Calculated properties

When monoclinic Sc2O3 [C2/m, no. 12] is calculated with HSE, the lattice constant a is 11.81 Å, the lattice constant b is 3.151 Å, the lattice constant c is 6.754 Å, the density is 3.817 g/cm³, the mean distance to the nearest neighbour is 2.028 Å and the β of the conventional cell is 107.2 °. In the lab, Sc2O3 (Ia-3) shows a density of 3.86 g/cm³ (calculated theoretical (pore-free) density). We ran r2SCAN+rVV10 on orthorhombic InGaS2Se [Cmc2_1, no. 36] (-0.75% uniaxial deformation along [010]) and found that its volume is 23 Å³ per atom. When Mg2NiO3 [Immm] (-1% uniaxial strain along [100]) is calculated with PBEsol+DMFT, the largest lasting moment of a d shell in the paramagnet is 1.881 μB and the largest instantaneous moment of a d shell is 1.911 μB. We ran GGA-PBEsol on orthorhombic YCu3Ga2 [Cmmm, no. 65] and found that its lowest optical phonon at the zone centre (negative if imaginary) is 80.58 cm⁻¹, its electron-phonon coupling constant λ is 0.350 and its electrons' mean free path at 300 K is 9.714 nm. When tetragonal ordered Mg0.5Zn0.5S [I-42d, no. 122] is calculated with DD-r2SCANH, the calculated smallest direct gap is 4.792 eV. We ran optB88-vdW on rhombohedral Na3LuI6 [R3, no. 146] and found that its calculated smallest direct gap is 3.636 eV. When tetragonal InZr3 [I4/mmm, no. 139] is calculated with MS-B86bl, the density of states within about 0.2 eV of the Fermi level is 0.915 states/eV per atom and the mean Fermi velocity is 3.133 10⁵ m/s. When ScAlN2 [P-4m2] (+1% biaxial strain in the (001) plane) is calculated with GW (G0W0 from HSE06), the calculated band gap is 3.7 eV. When tetragonal FePtNi [I4mm, no. 107] is calculated with r²SCAN (remark: without LO-TO splitting), the top optical phonon is 273 cm⁻¹. We ran GW (G0W0 from HSE06) on monoclinic Na2LiO3 [Cm, no. 8] and found that its calculated band gap is 5.4 eV. When cubic Mn3Ni [Pm-3m, no. 221] is calculated with MEAM (force field), the bulk modulus is 147 GPa. When cubic Nd3PbN [Pm-3m, no. 221] is calculated with GGA-PBEsol, the volume is 23 Å³ per atom. We ran QSGW on MgO [Fm-3m] (-0.8% uniaxial strain along [110]) and found that its calculated band gap is 9.0 eV. Experiment gives unstrained MgO (Fm-3m) a band gap of 7.8 eV. We ran LAK on tetragonal Ti4C [I4_1/amd, no. 141] and found that its density of states within about 0.2 eV of the Fermi level is 1.011 states/eV per atom. We ran GGA-PBEsol on RbK2P [Fm-3m] and found that its volume is 31 Å³ per atom. We ran GGA-PBEsol on Cs2K2GaI5 [C2] and found that its density is 3.728 g/cm³, its mean distance to the nearest neighbour is 3.376 Å, its lattice constant a is 15.85 Å, its lattice constant b is 7.336 Å, its lattice constant c is 11.25 Å and its β of the conventional cell is 134.4 °. When tetragonal ordered Mg0.5Hg0.5GeP2 [I-4, no. 82] is calculated with AM05, the volume is 22 Å³ per atom. When monoclinic Pb5SnS6 [C2/m, no. 12] is calculated with HSE, the energy of formation is -0.5 eV per atom. We ran GGA-PBEsol on triclinic BeZnSi2SbP3 [P1, no. 1] and found that its energy of formation is -0.2 eV per atom. When orthorhombic Zr2VB4 [Immm, no. 71] is calculated with TM, the density of states within about 0.2 eV of the Fermi level is 0.432 states/eV per atom. When wurtzite ZnS [P6_3mc, no. 186] ([1-100], [0001] shear strain component = +6.75%) is calculated with r²SCAN, the energy relative to the unstrained cell is 8.213 meV/atom and the shear stress is 1.983 GPa. We ran PET-OMat-S (machine-learned potential) on ZnSc4C2S [P-6m2] and found that its elastic constant C44 is 38.56 GPa, its Poisson's ratio (Hill average) is 0.232, its longitudinal speed of sound in a polycrystal is 6.335 km/s, its transverse speed of sound in a polycrystal is 3.742 km/s and its elastic Debye temperature is 484.7 K. When tetragonal Mg4CuAg [P4/mmm, no. 123] is calculated with GGA-PBEsol, the volume is 18 Å³ per atom. We ran vdW-DF3-opt1 on tetragonal ZrIr2Zn [P4/mmm, no. 123] and found that its density of states within about 0.2 eV of the Fermi level is 0.227 states/eV per atom and its mean Fermi velocity is 5.807 10⁵ m/s.